Sc₂MgSeSTe₂ (#1), in the MgIn₂SeSTe₂ lattice by HSE06 => calculated smallest direct gap 2.419 eV
Ga₂InP₃ (#119), under biaxial strain of -3% in the (001) plane by HSE06 => calculated smallest direct gap 2.247 eV
Ag₂CaSe₂ (#139) by HSE06 => calculated smallest direct gap 1.320 eV, median energy of the optical transitions 4.792 eV
MgGeP₂ (#115), -1% [100] uniaxial strain by SCAN => calculated smallest direct gap 0.519 eV [lab value: unstrained MgGeP2 (sphalerite, F-43m): band gap = 2.0 eV]
CdCa₂S₃ (#71) by HISS => calculated smallest direct gap 1.889 eV
ordered Mg₀.₂₅Zn₀.₇₅Se₀.₅Te₀.₅ (#156) by M06-SX => calculated smallest direct gap 1.532 eV
Mg₃BeTeS₃ (#160) by GW (G0W0@r²SCAN) => calculated smallest direct gap 3.506 eV
AgGaI4 (I-4), at 3 GPa by r2SCAN => calculated smallest direct gap 2.509 eV
Sr2CuO2F (R-3m) by r²SCANh => calculated smallest direct gap 3.805 eV
ordered In₀.₂₅Ga₀.₇₅P₀.₇₅Sb₀.₂₅ (#6), +4.5% shear deformation between [010] and [100] by HSE06 => calculated smallest direct gap 0.493 eV, energy relative to the unstrained cell 6.477 meV/atom, shear stress 1.939 GPa
Al₂Ga₂BAs₅ (#160) by LAK => calculated smallest direct gap 0.654 eV
MgGa2SiN4 (I-42m), -3% biaxial strain in the (001) plane by PBEsol => calculated smallest direct gap 3.131 eV
hexagonal Be₃N₂ by HSE06 => calculated smallest direct gap 6.192 eV [lab value: Be3N2 (Ia-3): band gap = 3.8 eV (film, ellipsometry)]
MoV₂O₈ (#35), [010] axis strained by -2.25%, remaining dimensions unchanged by HSE06 => calculated smallest direct gap 2.666 eV
AlHBr (Immm) by HSE06 => calculated smallest direct gap 1.208 eV
AuCuRb₂C₄ (#47) by HSE06 => calculated smallest direct gap 3.071 eV
BiBr₃ (#12), under biaxial strain of +1% in the (001) plane by HSE06 => calculated smallest direct gap 3.472 eV
AgAlS2 (Pna21), at 2 GPa by DD-RSH-CAM => calculated smallest direct gap 4.100 eV [lab value: AgAlS2 (I-42d) at ambient pressure: band gap = 3.13 eV (single crystal, room-temperature gap)]
Zn2SnSiBiAs3 (P1) by PBEsol (remark: doubtful: the gap is so narrow that the bands may be crossed or inverted) => calculated smallest direct gap 0.186 eV
Al2CO (R-3m), +0.75% biaxial strain in the (10-10) plane by PBEsol => calculated smallest direct gap 0.492 eV
ScRbO₂ (#122), under 3 GPa by DD-RSH-CAM => calculated smallest direct gap 7.144 eV
BiCd₂Ag₃O₆ (#12), under biaxial strain of -3% in the (010) plane by HSE12 (remark: doubtful) => calculated smallest direct gap 1.426 eV
ScLaO₃ (#148), in the LaYO₃ lattice by rVV10 => calculated smallest direct gap 3.895 eV [lab value: unstrained ScLaO3 (Pnma): band gap = 6.0 eV (onset of optical conductivity)]
Ca2SiO4 (Fddd) by LDA => calculated smallest direct gap 4.504 eV